First-principles data

Q: What does r²SCAN give for CaMgSi [Pnma, no. 62] (-2.25% biaxial strain in the (001) plane, other dimensions held)?
A: The calculated band-gap energy is 0.00 eV.
Experimentally, unstrained CaMgSi (Pnma) has a band gap of 0.26 eV (photoemission).

Task: estimate the HSE06@PBE result for InAlN2 [P3m1] (+1.5% uniaxial strain along [0001]).
Answer: calculated band-gap energy 1.95 eV
As measured, Al0.5In0.5N (alloy, wurtzite, P63mc) has an optical gap of 2.56 eV (film, sputtered on sapphire, degenerate n-type 10^20-10^21 cm-3, Burstein-Moss shifted).

Task: estimate the PBEsol result for a sheet of SnPtS₄ (+3.6% biaxial strain in its plane).
Answer: strain energy 28.77 meV atom⁻¹ and mean in-plane 2D stress (positive = tensile) 3.262 N/m

Task: estimate the rev-vdW-DF2 result for PbBi4Te7 [P-3m1].
Answer: calculated band-gap energy 0.34 eV
Experiment gives it a band gap of 0.2 eV.

Task: estimate the EAM (force field) result for hcp Fe [P63/mmc].
Answer: C44 29.84 GPa

Task: estimate the PBEsol result for YNbO4 [P-4m2].
Answer: mass per unit volume 6.037 g/cc, average nearest-neighbor distance ⟨d_NN⟩ 2.088 Å, cell parameter a 3.555 Å, cell length c 5.349 Å and mean distance between the yttrium site and the 4 closest atoms 2.164 Å
As measured, YNbO4 (β-fergusonite, C2/c) has a density of 5.57 g/cm³ (calculated from cell).

Q: What does MACE-MPA-0 (machine-learned potential) give for hcp Cd [P6₃/mmc, no. 194] (+1% biaxial strain in the (0001) plane)?
A: The lowest zone-center optical phonon frequency (negative if imaginary) is 31.49 1/cm.

Q: What does PBE+U give for quadruple perovskite ErMn₄Cu₃O₁₂?
A: The formation energy per atom is -1.84 eV/atom.

Q: What does MACE-MPA-0 (machine-learned potential) give for HfZrNiP [Pm, no. 6]?
A: The formation energy per atom is -1.00 eV/atom.

Q: What does mBJ give for bixbyite Al₂O₃ [Ia3̄, no. 206]?
A: The calculated band-gap energy is 7.40 eV.
In experiments on Al2O3 (α, R-3c), the band gap is 8.8 eV (300 K).

Task: estimate the SevenNet-l3i5 (machine-learned potential) result for VCoSi [F-43m] (-3% biaxial strain in the (001) plane).
Answer: strain energy 12.22 meV atom⁻¹ and average in-plane stress (tensile positive) -4.540 GPa

Q: What does LDA give for In4TeSe2S [P3m1]?
A: The formation energy per atom is -0.44 eV/atom.

Task: estimate the PBE result for ordered Si₀.₂₅Ge₀.₇₅ [Cmcm, no. 63].
Answer: mean atomic volume 23.0 Å^3/atom

Q: What does CHGNet 0.3.0 (machine-learned potential) give for fcc Ir [Fm3̄m, no. 225]?
A: The G_VRH is 76.35 GPa, the E_VRH is 213.6 GPa, the C11 is 432.8 GPa, the C12 is 310.0 GPa, the C44 is 88.32 GPa and the Hill-averaged Poisson ratio is 0.399.
As measured, it has a shear modulus of 209.7 GPa, a Young's modulus of 528 GPa (fcc, 293 K), a C11 of 580 GPa (single crystal, 300 K), a C12 of 242 GPa (single crystal, 300 K), a C44 of 270 GPa (0 K) and a Poisson's ratio of 0.26 (fcc, 298 K, annealed).

Q: What does PBE+D3(BJ) give for BiSe₂ [Pa3̄, no. 205]?
A: The mean atomic volume is 28.5 Å^3/atom.

Q: What does r²SCAN give for SiC [Cm]?
A: The mean distance between the carbon site and the 4 closest atoms is 1.836 Å.

Q: What does MACE-MPA-0 (machine-learned potential) give for Li₂MgSi₂O₆ [R3̄, no. 148]?
A: The mean atomic volume is 10.7 Å^3/atom.

Task: estimate the PBEsol result for Li4Rh2HgPb [R3m].
Answer: mean atomic volume 15.5 Å^3/atom

Q: What does r²SCAN give for antifluorite Rh₂P (on the lattice of Rh2As)?
A: The bulk elastic modulus is 143 GPa.

Task: estimate the PBE+U result for Li3As2SbO6 [C2/m].
Answer: conduction-band effective mass 0.42 m_e

Task: estimate the TPSS result for KMgYN₂ [P4̄m2, no. 115] (remark: without LO-TO splitting).
Answer: highest phonon wavenumber at q = 0 (without LO–TO splitting) 507 1/cm

Task: estimate the PBEsol result for ordered Sn₀.₅Si₀.₅ [Pmma, no. 51].
Answer: calculated band-gap energy 0.00 eV

Q: What does PBE give for ordered Hg₀.₂₅Cd₀.₇₅S [Cm, no. 8] (on the lattice of HgZn3S4)?
A: The average nearest-neighbor distance ⟨d_NN⟩ is 2.420 Å and the mean distance between the cadmium site and the 4 closest atoms is 2.459 Å.

Task: estimate the WC result for CuNi₂O₄ [Fd3̄m, no. 227].
Answer: largest atomic spin magnetic moment 0.351 μ_B